Simulation summary

Formula  Space group  System  Theory  Remark  Result  expt.
CaIrO3-type Ga2O3  Cmcm  -  DFT (r2SCAN)  -  relative energy E<sub>rel</sub> (reference: C2/m structure) 274.3 meV atom⁻¹  -
Sn<sub>2</sub>ZnNiU<sub>2</sub>  P-6m2, no. 187  -  SOGGA11  -  electronic density of states near the Fermi level (within about 0.2 eV) 1.731 states/eV per atom; maximum local spin moment 0.000 μ_B  -
In<sub>2</sub>CO  R-3m, no. 166  +1.6% biaxial strain in the (0001) plane  hybrid DFT (HSE06)  -  calculated electronic band gap 0.00 eV  -
GaSc<sub>5</sub>N<sub>6</sub>  C2/m, no. 12  +1% biaxial strain in the (001) plane  GW (G0W0@PBEsol)  -  calculated electronic band gap 1.50 eV  -
ordered HgS<sub>0.25</sub>Se<sub>0.25</sub>Te<sub>0.5</sub>  I-4, no. 82  +1.6% biaxial strain in the (100) plane  DFT (r2SCAN)  -  average volume per atom 31.8 Å^3/atom  -
KYbS2  P63/mmc  -  MACE-MPA-0 (machine-learned potential)  doubtful: it relaxed to a cell whose proportions differ from the given one's by over 8%  heat of formation -1.32 eV/atom  -
chalcopyrite copper indium telluride  -  -  DFT (PBEsol)  -  stiffness matrix element C44 28.34 GPa; VRH Poisson's ratio 0.320; aggregate compressional wave velocity V<sub>P</sub> 3.591 km s⁻¹; shear sound speed (polycrystalline) 1.847 km s⁻¹; Debye temperature from elastic wave velocities 199.0 K  Poisson's ratio = 0.313, longitudinal speed of sound = 3.516 km/s (polycrystal, 295 K, ultrasonic pulse-echo), transverse speed of sound = 1.853 km/s (polycrystal, 295 K, ultrasonic pulse-echo), Debye temperature = 195 K (calorimetric, specific heat)
AlFe<sub>3</sub>SiGe  P4/nmm, no. 129  -  PET-OMat-S (machine-learned potential)  -  shear sound speed (polycrystalline) 3.710 km s⁻¹; Debye temperature from elastic wave velocities 547.8 K  -
ordered NaBa<sub>0.5</sub>Sr<sub>0.5</sub>BO<sub>3</sub>  Cm, no. 8  +1% biaxial strain in the (100) plane  DFT (PBEsol)  -  average volume per atom 12.9 Å^3/atom  -
TiMo2SiN2  P4mm  -  BEEF-vdW  -  average volume per atom 12.2 Å^3/atom  -
GaZn<sub>3</sub>Sr<sub>4</sub>  Pmm2, no. 25  -  PET-MAD-S 1.6 (machine-learned potential)  -  heat of formation -0.28 eV/atom  -
MoCu  R-3m  -  SCAN  doubtful: it includes the strain energy of another functional's geometry  heat of formation 0.38 eV/atom  -